First-principles data

TiNi7 (space group P-6m2) by mBEEF (remark: doubtful) -> density of states within about 0.2 eV of the Fermi level 0.932 states/eV per atom
C6H7N3O3 (space group P21/c), -0.8% biaxial strain in the (001) plane by N12 (remark: doubtful) -> hole mass (harmonic mean over directions) 5.926 m_e
monoclinic SSe$_5$W$_3$ (space group Cm, #8) by PET-OMat-S (machine-learned potential) (remark: doubtful: it includes the strain energy of another functional's geometry) -> formation energy -0.58 eV per atom
AgSi2Sb2As (space group Cc) by r2SCAN meta-GGA -> density of states within about 0.4 eV of the Fermi level 0.195 states/eV per atom
LuRu2GeC (space group Cmcm) by PET-OMat-S (machine-learned potential) -> lowest optical phonon at the zone centre (negative if imaginary) 75.88 cm⁻¹
monoclinic Al$_5$Ni$_3$Pt$_2$ (space group P2/m, #10) by r2SCAN meta-GGA -> volume 12.8 Å³ per atom
rhombohedral As$_4$Co$_4$SeTe$_3$ (space group R3, #146) by B3PW91 -> computed band gap 1.37 eV
trigonal AlNi$_4$ZnZr$_2$ (space group P$\bar{3}$m1, #164) by HSE06 hybrid DFT -> lowest optical phonon at the zone centre (negative if imaginary) 105.9 cm⁻¹
Pb2Hg3SeTe4 (space group Immm) by SevenNet-0 (machine-learned potential) -> formation energy -0.20 eV per atom
gamma-O$_2$Te by HSE06 hybrid DFT -> computed smallest direct gap 4.583 eV, median energy of the optical transitions 8.236 eV [experiment: O2Te (alpha-O2Te (paratellurite), P41212): smallest direct gap = 3.79 eV (powder, diffuse reflectance spectroscopy)]
C6H9N3S2 (space group P21), +2.4% biaxial strain in the (001) plane by HSE12 -> computed band gap 3.31 eV
cubic CaGeNaTl (space group F$\bar{4}$3m, #216) by r2SCAN meta-GGA -> formation energy -0.32 eV per atom
orthorhombic NiV$_{11}$ (space group Immm, #71) by DFT (PBEsol) -> elastic Debye temperature 382.9 K
Ba2IrCuO6 (space group I4/m) by r2SCAN meta-GGA -> spin polarisation near the Fermi level 38.67 %
KNaPH (space group P3m1), +3% uniaxial strain along [11-20] by AM05 -> mean electron effective mass 0.26 electron masses
tetragonal Al$_5$Co$_4$Ta (space group P4/mmm, #123), (001) in-plane biaxial strain of +1%, no out-of-plane cell relaxation by DFT (PBEsol) -> density of states within about 0.2 eV of the Fermi level 0.513 states/eV per atom, energy relative to the unstrained cell 3.363 meV/atom, mean in-plane stress, positive in tension 4.168 GPa
monoclinic InMg$_8$Pd$_2$Pt$_4$Zn (space group P2/m, #10) by DFT (PBEsol) -> computed band gap 0.00 eV
tetragonal CaCoGe (space group P4/nmm, #129) by LAK -> density of states within about 0.2 eV of the Fermi level 0.565 states/eV per atom
trigonal Fe$_2$O$_6$Y (space group P$\bar{3}$1m, #162) by DFT-LDA -> largest spin moment on one atom 1.881 μB
La2Zr2S7 (space group Fd-3m) by r2SCAN meta-GGA -> volume 25.0 Å³ per atom
ClNa, (110) in-plane biaxial strain of +2.25%, no out-of-plane cell relaxation by GW (G0W0 from PBE) -> computed band gap 7.82 eV [experiment: unstrained ClNa (Fm-3m): band gap = 8.5 eV]
tetragonal CoIr$_9$Ru$_2$ (space group P4/mmm, #123), (001)-plane biaxial strain: -2.4% by DFT (PBEsol) (remark: doubtful) -> net magnetic moment 0.04 μB per atom
tetragonal Co$_4$InSbSn$_2$ (space group I4/mmm, #139), at the lattice parameters of Ag$_4$InSn$_2$Sb by DFT (PBEsol) -> net magnetic moment 0.60 μB per atom
GaBP2 (space group P3m1), -1.6% biaxial strain in the (11-20) plane by r2SCAN meta-GGA -> volume 15.4 Å³ per atom